{"formula": "Ta2NbW2Mo4", "sg": "C2/m, no. 12", "xc": "MACE-MPA-0 (machine-learned potential)", "volume [Å³/atom]": 16.5}
{"formula": "ReW2Ni12", "sg": "I4/m, no. 87", "xc": "MACE-MPA-0 (machine-learned potential)", "volume [Å³/atom]": 11.7}
{"formula": "Sr5Nb4O15", "sg": "P-3m1, no. 164", "xc": "MACE-MPA-0 (machine-learned potential)", "volume [Å³/atom]": 13.9, "lab value": "Sr5Nb4O15 (P-3c1): volume 13.30 Å³/atom (293 K, diffraction)"}
{"formula": "LiYI4", "sg": "P2/m, no. 10", "xc": "LDA", "volume [Å³/atom]": 34.1}
{"formula": "Ir4Cu3Ni", "sg": "Fmm2", "xc": "r2SCAN", "volume [Å³/atom]": 13.0}
{"formula": "periclase (magnesia)", "xc": "LDA", "volume [Å³/atom]": 9.0, "lab value": "volume 9.34 Å³/atom (diffraction)"}
{"formula": "BaCaY4O8", "sg": "F-43m, no. 216", "xc": "SevenNet-0 (machine-learned potential)", "volume [Å³/atom]": 17.3}
{"formula": "Si4CSn3", "sg": "Cm, no. 8", "xc": "HSE06", "volume [Å³/atom]": 20.5}
{"formula": "Ti3MoAl2", "sg": "Cmmm, no. 65", "xc": "PET-OMat-S (machine-learned potential)", "volume [Å³/atom]": 16.2}
{"formula": "Ti5Mo", "sg": "P-1, no. 2", "xc": "PET-MAD-S 1.6 (machine-learned potential)", "volume [Å³/atom]": 16.9}
{"formula": "NaHgPS4", "sg": "I-4", "xc": "PBEsol", "volume [Å³/atom]": 26.3}
{"formula": "PdAu3Sn6", "sg": "P3m1, no. 156", "xc": "r2SCAN", "volume [Å³/atom]": 23.6}
{"formula": "Ga6PSb2As3", "sg": "P1, no. 1", "xc": "PBEsol", "volume [Å³/atom]": 24.0}
{"formula": "Ba2Y2Bi2S", "sg": "I4/mmm", "xc": "r2SCAN", "volume [Å³/atom]": 35.0}
{"formula": "perovskite gadolinium scandate", "xc": "r2SCAN", "volume [Å³/atom]": 12.5, "lab value": "volume 12.47 Å³/atom (diffraction)"}
{"formula": "Ta2V2Si4AsP3", "sg": "I4mm", "xc": "GAM", "volume [Å³/atom]": 13.3}
{"formula": "Y2Pd5Si2", "sg": "P4/mmm, no. 123", "xc": "PBEsol", "volume [Å³/atom]": 16.7}
{"formula": "Ca2LaZn2Ga2", "sg": "R-3m, no. 166", "xc": "MACE-MPA-0 (machine-learned potential)", "volume [Å³/atom]": 26.1}
{"formula": "V7Ru5", "sg": "Cmmm, no. 65", "xc": "r2SCAN", "volume [Å³/atom]": 13.2}
{"formula": "Ti8Ni2CuAg", "sg": "I4/mmm, no. 139", "xc": "r2SCAN", "volume [Å³/atom]": 15.3}
{"formula": "Mg2LaPd", "sg": "Cmcm", "xc": "HSE06", "volume [Å³/atom]": 23.8}
{"formula": "Al2SiSe", "sg": "I-42d, no. 122", "xc": "PET-OMAD-S+D3(BJ) (machine-learned potential)", "volume [Å³/atom]": 22.6}
{"formula": "Hf3Zr4Sc5Co2Bi4", "sg": "Amm2, no. 38", "xc": "r2SCAN", "volume [Å³/atom]": 21.9}
{"formula": "NiAgCu5", "sg": "R3m, no. 160", "xc": "r2SCAN", "volume [Å³/atom]": 12.2}